Computed values

Crystal; Space group; Case; expt.; Method; Remark; Result
trigonal Ba3STe2; No. 164; -; -; DFT-PBEsol; -; average electron effective mass 0.38 mₑ
NaSbS2; R3m; -; NaSbS2 (alloy, Fm-3m): smallest direct gap = 2.0 eV (film, optical absorption); DFT-HSE06; -; calculated minimum direct band gap 1.785 eV
orthorhombic Cd2HgSeS2; No. 44; -; -; DFT-r2SCAN; -; maximum phonon frequency at Γ (simulation cell) 277.8 cm-1
CoPdNi4; Cmmm; +1.5% biaxial strain in the (001) plane; -; DFT-PBEsol; -; magnetic moment per atom 0.80 Bohr magnetons per atom
tetragonal Al5PSb4; No. 82; -; -; vdW-DF-cx; doubtful; average electron effective mass 0.33 mₑ
trigonal Ni2Ga2Al; No. 164; +1% (0001) biaxial strain; -; DFT-r2SCAN; doubtful; E_strain 2.717 meV/atom
monoclinic Mg3ZnSeTe3; No. 6; -; -; BEEF-vdW; -; average electron effective mass 0.16 mₑ
orthorhombic CaMoO4; No. 63; -; CaMoO4 (I41/a): formation enthalpy = -1541.4 kJ/mol, or -2.6626 eV/atom (single crystal, 298 K); DFT-r2SCAN; -; heat of formation -2.71 eV per atom
FrBe2BO3F2; R32; -1% biaxial strain in the (0001) plane; -; DFT-PBEsol; without LO-TO splitting; highest Γ-point phonon frequency 1307 cm-1
monoclinic Sr4SnPbO8; No. 12; -; -; SG4; -; "mean electronic dielectric constant ε_∞ 4.326; orientationally averaged refractive index in the long-wavelength limit 2.080"
8H-SiC; No. 186; ε_[0001] = +3%, uniaxial; unstrained SiC (8-layer polytype, P63mc): volume = 10.34 Å³/atom (diffraction); GFN1-xTB (tight binding); -; cell volume per atom 11.5 Å3/atom
orthorhombic Cs2AgAs; No. 63; +4.5% (001) biaxial strain, out-of-plane dimension fixed; -; DFT-HSE06; -; calculated band gap 1.45 eV
orthorhombic PdSbAs; No. 31; -; -; PET-OMat-S (machine-learned potential); "doubtful: it relaxed to a cell whose proportions differ from the given one's by over 8%; without LO-TO splitting"; highest Γ-point phonon frequency 208 cm-1
monoclinic Pb5SeTe4; No. 12; +1% (010) biaxial strain; -; GFN1-xTB (tight binding); -; cell volume per atom 29.5 Å3/atom
SrSc2S4; I422; -; -; DFT-HSE06; -; calculated band gap 2.77 eV
Ba2Zn2SiAl; P-6m2; -; -; DFT-PBEsol; -; calculated band gap 0.00 eV
Ba6InGaO10; I-42m; -; -; SCAN+rVV10; -; heat of formation -2.51 eV per atom
monoclinic Si5Se7; No. 12; -; -; DFT-PBEsol; -; θ_D from the mean sound velocity 271.2 K
cubic IrPt3; No. 221; -; -; BLYP; doubtful; avg. Fermi velocity v_F 3.511 10⁵ m/s
monoclinic CsSnF2Br; No. 8; ε_[010] = -1.5%, uniaxial; -; DFT-PBEsol; without LO-TO splitting; highest Γ-point phonon frequency 386 cm-1
monoclinic Tl2PbBr2I2; No. 12; -; -; PET-MAD-S 1.6 (machine-learned potential); -; bulk modulus B 15 GPa
orthorhombic GeSn2SiO8; No. 35; -; -; DFT-PBEsol; -; bulk modulus B 218 GPa
rhombohedral CaTlSCl; No. 160; -; -; optPBE-vdW; -; lowest zone-center optical phonon frequency (negative if imaginary) 57.71 cm-1
Ti2VC2; R-3m; -; -; MS1; -; cell volume per atom 11.4 Å3/atom
monoclinic SrC2; -; -; volume = 19.25 Å³/atom (diffraction); DFT-r2SCAN; -; cell volume per atom 19.3 Å3/atom
trigonal SrAg2S2; No. 164; -; -; AFQMC; -; E_coh per atom 3.705 eV per atom
PbPtO4; Cmmm; on the lattice of SnPtO4; -; DFT-r2SCAN; -; density of states within about 0.2 eV of the Fermi energy 0.101 states/eV per atom
monoclinic Ga3AlP4; No. 6; -; -; DFT-HSE06; -; mean interatomic distance between phosphorus and its 4 nearest neighbouring atoms 2.368 Å
monoclinic Fr2K2BrCl3; No. 6; -; -; DFT-r2SCAN; -; "maximum phonon frequency at Γ (simulation cell) 137.6 cm-1; mixing enthalpy with respect to R-3m FrKCl2 and R-3m FrKBr2 3.449 meV/atom"
AlSBr; P3m1; -; -; PET-OMat-S+D3(BJ) (machine-learned potential); -; heat of formation -1.26 eV per atom
trigonal Mo4Se5Te3; No. 156; -; -; rVV10; -; bulk modulus B 46 GPa
Mg3GeO; Imma; -; -; rev-vdW-DF2; doubtful: it includes the strain energy of another functional's geometry; heat of formation -1.19 eV per atom